Compound	Symmetry	Case	Theory	Remark	Result	lab value
La2 Mg1	P4/mmm	(1 1 0) surface, t_film = 10.6 Å	r²SCAN+SOC	doubtful: it includes the strain energy of another functional's geometry	E_surf 0.77 J/m²	-
Mo1 Ta7	I4/mmm	(1 0 0) surface, t_film = 9.2 Å	r2SCAN meta-GGA	doubtful	D(E) averaged from about 0.2 eV below to about 0.2 eV above EF 1.051 states/eV per atom	-
Cd2 Se1 Te2 Zn1	Cmc2_1	-	Stillinger-Weber (force field)	-	K0 53 GPa	-
In1 Mg1 Zr2	I4/mmm	(1 0 0) surface, t_film = 8.7 Å	GGA-PBEsol	-	calculated electronic band gap 0.00 eV	-
Mg4 Mn1 Pd5	P4/mmm	(1 1 0) surface, t_film = 4.3 Å	HSE06 hybrid DFT	not the ground state	work function Φ 3.92 eV	-
Ag2 Be1 Ge1 S4	I-4	substitutional indium impurity at the germanium site, site fraction 1/4	PET-OMat-S (machine-learned potential)	-	substitutional energy -0.10 eV	-
Ti4SnTe8	R-3m	neutral Ti vacancy (site 2 of 2), 26-atom cell	vdW-DF2	doubtful	total spin moment per cell 0.002 μB; largest local spin magnetic moment μ_spin 0.003 μB	-
Au1 Pt2 Y3 Zn3	P31m	substitutional nickel impurity at the platinum site, site fraction 1/6	AM05	doubtful: it includes the strain energy of another functional's geometry	substitutional energy 1.58 eV	-
Cu7 Pd1 Pt4	P-3m1	substitutional manganese impurity at the copper site (site 1 of 4), 14.3% Mn-doped	HSE06 hybrid DFT	-	D(E) averaged from about 0.4 eV below to about 0.4 eV above EF 0.307 states/eV per atom; DOS spin polarization near EF -3.90 %; total spin moment per cell 4.183 μB; largest local spin magnetic moment μ_spin 4.256 μB	-
Ga1 In1 Pd2 Ti2	P-6m2	neutral missing gallium atom, 36 atoms per supercell	r2SCAN meta-GGA	-	D(E) averaged from about 0.4 eV below to about 0.4 eV above EF 0.707 states/eV per atom	-
tetragonal strontium stannate	I4/mcm	-	GGA-PBEsol	-	average volume per atom 13.3 A^3/atom	SrSnO3 (Pnma): volume = 13.07 Å³/atom (diffraction)
Al6 Cu1 Fe6 Mn3	C2	-	GGA-PBEsol	doubtful	D(E) averaged from about 0.4 eV below to about 0.4 eV above EF 1.063 states/eV per atom; DOS spin polarization near EF -4.93 %; largest local spin magnetic moment μ_spin 0.963 μB; formation energy referenced to the Immm phases of Mn2Fe3Al3 and Cu2Fe3Al3 42.77 meV/atom	-